Compound & Space group & System & Theory & Remark & Highest Γ-point phonon frequency [cm^-1] & measured \\
\hline
LaTi2Al4 & I4/mmm & - & MACE-MPA-0 (machine-learned potential) & without LO-TO splitting & 267 & - \\
CoCdS2 & P-4m2, #115 & - & r2SCAN+rVV10 & not the ground state; without LO-TO splitting & 311 & - \\
Li$_{5}$PS & P4/mmm & - & r²SCAN & without LO-TO splitting & 489 & - \\
Y3Au3Ag3Al2Ga & Imm2 & - & PET-MAD-S 1.6 (machine-learned potential) & without LO-TO splitting & 217 & - \\
Sc$_{2}$HgSe$_{2}$Te$_{2}$ & C2 & +1.5% biaxial strain in the (001) plane & r²SCAN & without LO-TO splitting & 276 & - \\
B8 aluminum arsenide & - & +1% uniaxial strain along [0001] & DFT-LDA & without LO-TO splitting & 379 & unstrained AlAs (zinc blende, F-43m): highest zone-centre phonon 363 cm⁻¹ (Raman) \\
Cu$_{3}$K$_{3}$P$_{2}$ & R-3m & - & WC & without LO-TO splitting & 383 & - \\
FrOsF6 & R-3m & +2% biaxial strain in the (10-10) plane, other dimensions held & HSE & without LO-TO splitting & 690 & - \\
ordered Ge$_{0.5}$Si$_{3.5}$C & R3m & - & r²SCAN & without LO-TO splitting & 749 & - \\
ZnNa$_{2}$KH$_{5}$ & Immm & - & PET-OMat-S (machine-learned potential) & without LO-TO splitting & 1127 & - \\
Co$_{4}$MnSc & F-43m & on the lattice of YMnCo4 & r²SCAN & without LO-TO splitting & 309 & - \\
ordered In$_{0.8}$Ga$_{0.2}$Sb & Imm2 & +2.4% biaxial strain in the (001) plane & GGA-PBEsol & without LO-TO splitting & 194 & - \\
AlGaScN$_{3}$ & Imm2 & - & GGA-PBEsol & without LO-TO splitting & 633 & - \\
ZnC$_{2}$N$_{2}$S$_{2}$ & C2/m & - & DFT-LDA & without LO-TO splitting & 2164 & - \\
In$_{2}$SbTe & P4/mmm & - & PET-OMAD-S (machine-learned potential) & without LO-TO splitting & 132 & - \\
Cu$_{2}$Pt & P-3m1 & - & PBEsol+SOC & without LO-TO splitting & 251 & - \\